compound; symmetry; case; method; remark; result; experiment
AlZn2Pt; P4/mmm, #123; -; PBEsol; -; E_form -0.43 eV atom⁻¹; -
Al4Ni3Fe; P4/mmm, #123; (100) in-plane biaxial strain of -2.4%; PET-OMAD-S (machine-learned potential); -; "E_strain 6.452 meV/atom; average in-plane stress (tensile positive) -3.782 GPa"; -
3R-NbS2; R3m; +4.5% shear strain between [11-20] and [0001]; rVV10; -; "density of states within about 0.2 eV of the Fermi energy 0.993 states/eV per atom; ⟨vF⟩ 2.083 10⁵ m/s; E_strain 1.120 meV/atom; shear stress component 0.397 GPa"; -
LiAuH2; R-3m; -; HSE06; -; E_form -0.25 eV atom⁻¹; -
CsBeAs; P-6m2; -; vdW-DF3-opt1; without LO-TO splitting; maximum zone-center phonon frequency (no LO-TO splitting) 522 1/cm; -
ordered Sr0.25Ca0.75Cl2; Pm-3m, #221; -; PBEsol+D3; -; conduction-band effective mass 0.66 m₀; -
Sr2CuGe; Amm2; -; rSCAN; -; calculated energy band gap 0.00 eV; -
Ga2Ti3HfN2; P3m1, #156; -; r2SCAN; -; volume 13.5 Å3/atom; -
Bi2AgBa2Li; P-6m2, #187; -; PET-OMAD-S+D3(BJ) (machine-learned potential); -; "C44 29.71 GPa; ν_VRH 0.226; vL (polycrystal) 3.111 km/s; transverse elastic wave velocity in the polycrystal 1.851 km/s; θD^el 196.2 K"; -
HgFe2Y3; P4/mmm, #123; -; HISS; not the ground state; calculated energy band gap 0.00 eV; -
Au4V3Nb; I4/mmm, #139; -; PBEsol+SOC; doubtful: the run may have ended in a false, metastable or unconverged electronic or spin state; maximum local spin moment 0.006 μ_B; -
ZnCdSSe; P3m1, #156; -; optB86b-vdW; -; volume 24.2 Å3/atom; -
Al4NAs2P; P3m1, #156; -; HSE06; -; "transverse elastic wave velocity in the polycrystal 3.167 km/s; θD^el 397.6 K"; -
ZrCa6Se8; Fm-3m, #225; at a pressure of 4 GPa; LDA; -; volume 23.7 Å3/atom; -
Pd2W; Immm, #71; -; HSEsol; -; volume 14.4 Å3/atom; -
Cu3BaO4; Cmmm, #65; +3% uniaxial strain parallel to [001]; r2SCAN; -; "lattice parameter along the a axis 5.496 angstrom; b 10.94 angstrom; c-axis length 4.072 angstrom; ρ 5.315 g/cm^3; mean NN distance 2.034 angstrom; minimum first-shell distance around Cu 1.916 angstrom"; Cu3BaO4 (Cmmm): a = 5.5, b = 10.98, c = 3.92 Å (diffraction, on the paper's own axes)
ordered Ge0.8Si0.2; C2/m, #12; -; r2SCAN; -; E_form 0.01 eV atom⁻¹; -
Ag3LiCs2Cl4I2; P1, #1; -; r2SCAN; -; "ρ 4.148 g/cm^3; mean NN distance 2.703 angstrom; lattice parameter along the a axis 5.939 angstrom; b 7.759 angstrom; c-axis length 9.074 angstrom; average distance between Li and its 2 nearest neighbours 2.271 angstrom"; -
SiTe2; Ibam, #72; (001) in-plane biaxial strain of -0.75%; HSE06+D3(BJ); -; calculated energy band gap 0.17 eV; -
TaNbMo4; P-3m1; -; r2SCAN; without LO-TO splitting; maximum zone-center phonon frequency (no LO-TO splitting) 257 1/cm; -
Sr6Te2S3Se; C2, #5; -; r2SCAN; -; "mean electronic dielectric constant ε∞ 4.745; directionally averaged long-wavelength refractive index 2.178"; -
rock-salt MgSe; -; -4.5% uniaxial strain parallel to [111]; TASK; -; calculated lowest direct bandgap 4.822 eV; unstrained MgSe (zinc blende, F-43m): band gap 4.05 eV (300 K)
AlAgGeS4; I-4, #82; -; PBEsol; -; ε(0) 9.2; -
SrIn2Se4; I422; -; r2SCAN+D3(BJ); without LO-TO splitting; maximum zone-center phonon frequency (no LO-TO splitting) 248 1/cm; -
CaAs2; P21/m; -; PBEsol; -; maximum zone-centre phonon frequency ω_max of the modelled cell 244.3 1/cm; -
Cu3Pt2; R-3m, #166; -; optB88-vdW; -; density of states within about 0.2 eV of the Fermi energy 0.363 states/eV per atom; -
In7PAs5Sb; R3m, #160; -; PET-OMat-S (machine-learned potential); -; "C44 21.08 GPa; ν_VRH 0.285; empirically estimated Vickers hardness 3.568 GPa; vL (polycrystal) 3.876 km/s; transverse elastic wave velocity in the polycrystal 2.124 km/s; θD^el 226.5 K"; -
Cd2Mg2S3Se; P3m1, #156; -; GLLB-SC; -; conduction-band effective mass 0.21 m₀; -
CuLaO; P4/nmm, #129; -; r2SCAN; -; E_form -1.89 eV atom⁻¹; -
Zn2IrSr; R3m, #160; biaxially strained by -4.5% in the (0001) plane, cell otherwise fixed; SevenNet-l3i5 (machine-learned potential); without LO-TO splitting; maximum zone-center phonon frequency (no LO-TO splitting) 252 1/cm; -
In2S2Se; R-3m; -; SG4; doubtful: it includes the strain energy of another functional's geometry; E_form -0.50 eV atom⁻¹; -
PbKSb; P6_3mc, #186; -; r2SCAN; -; "lowest zone-center optical phonon frequency (negative if imaginary) 27.87 1/cm; average κL at room temperature 1.384 W m⁻¹ K⁻¹; c-axis lattice thermal conductivity at room temperature 0.951 W m⁻¹ K⁻¹; mean κ_lat of the monoisotopic crystal at room temperature 1.387 W m⁻¹ K⁻¹"; -